DD-RSH-CAM run on Na2AcLaSe4 in P2/m finished: calculated minimum direct band gap = 3.472 eV
TM run on GaAl3N4 in R-3m, -3% equibiaxial strain in (0001) finished: calculated minimum direct band gap = 4.381 eV [expt.: Al0.75Ga0.25N (alloy, wurtzite, P63mc): band gap = 5.25 eV (film, 300 K, deep-UV photoluminescence)]